First-principles data

rutile GeO2, biaxially strained by -2.25% in the (110) plane / hybrid DFT (HSE06) / computed energy band gap: 4.36 eV [experiment: unstrained GeO2 (rutile, P42/mnm): band gap = 4.6 eV (single crystal, spectroscopic ellipsometry)]
SrMgIrGa in R3m, on the lattice of SrMgNiGa / rVV10 / computed energy band gap: 0.00 eV
AuCuSc2Te4 in I-42m / HISS / computed energy band gap: 2.04 eV
magnesium rhodium nickel carbide (MgRh2NiC) in P4/mmm, No. 123, -2.4% (110) biaxial strain, out-of-plane dimension fixed / hybrid DFT (HSE06) / computed energy band gap: 0.00 eV
Pb3Sn3S2Se4 in C2, No. 5, biaxially strained by -0.5% in the (010) plane / DFT (PBEsol) / computed energy band gap: 0.00 eV
ZnCN2 in R-3m, No. 166, biaxially strained by -1.6% in the (11-20) plane / hybrid DFT (HSE06) / computed energy band gap: 3.33 eV [experiment: unstrained ZnCN2 (I-42d): band gap = 4.32 eV (indirect gap)]
platinum germanide (PtGe2) in Pnnm, No. 58, +1.2% strain applied along the [001] axis / HSE12 / computed energy band gap: 0.00 eV [experiment: unstrained PtGe2 (Pnnm): band gap = 0 eV (metallic, no gap)]
intermetallic Ti2Rh in I4/mmm, No. 139, biaxially strained by +1% in the (100) plane / DFT (r2SCAN) / computed energy band gap: 0.00 eV [experiment: unstrained Ti2Rh (phase not stated): band gap = 0 eV (a metal, no gap)]
Sc2InAl2N5 in C2/m, +1% biaxial strain in the (001) plane / HISS / computed energy band gap: 3.59 eV
La2ZnGe in Fm-3m / HISS+SOC / computed energy band gap: 0.00 eV
AgAlTe2 in I-42d / WC / computed energy band gap: 1.05 eV [experiment: band gap = 2.27 eV (chalcopyrite, 300 K)]
potassium thallium indium chloride (KTlIn2Cl4) in P2/m, No. 10, fixed RbTlIn2Cl4 cell / hybrid DFT (HSE06) / computed energy band gap: 2.85 eV
Ga2SiTe in I-42d, No. 122 / DD-RSH-CAM / computed energy band gap: 1.40 eV
magnesium vanadium oxide (Mg3V2O8) in Cmce, No. 64 / hybrid DFT (HSE06) / computed energy band gap: 5.09 eV [experiment: optical gap = 3.85 eV (fundamental absorption boundary, optical absorption)]
SiO2 in C2221, No. 20 / hybrid DFT (HSE06) / computed energy band gap: 7.49 eV [experiment: SiO2 (quartz, P3121): band gap = 9.0 eV (approximate)]
Zr2AsPTeSe in Cm, No. 8 / LAK / computed energy band gap: 0.00 eV
scandium aluminum nitride (Sc3Al2N5) in R-3m, No. 166, +3% (0001) biaxial strain, out-of-plane dimension fixed / SCAN0 / computed energy band gap: 2.61 eV
perite BiPbO2Cl / hybrid DFT (HSE06) / computed energy band gap: 3.09 eV [experiment: optical gap = 2.45 eV (at an unstated temperature, by diffuse reflectance, on a powder)]
Mo3Te2SSe3 in Cm, No. 8 / GW (G0W0 from HSE06) / computed energy band gap: 1.28 eV
strontium palladium manganese germanide (SrPdMnGe2) in F222, No. 22 / HISS / computed energy band gap: 0.00 eV
SiGeTe2I2 in P-1, No. 2 / HSE06+D3(BJ) / computed energy band gap: 1.24 eV
rhombohedral Ni3C, +2% strain applied along the [11-20] axis / hybrid DFT (HSE06) / computed energy band gap: 0.00 eV
TiIrRuGe in I-4m2 / HLE17 / computed energy band gap: 0.00 eV
cesium cadmium tin telluride (Cs2Cd2SnTe4) in C2/m, No. 12, -2% strain applied along the [100] axis / DFT (PBEsol) / computed energy band gap: 0.99 eV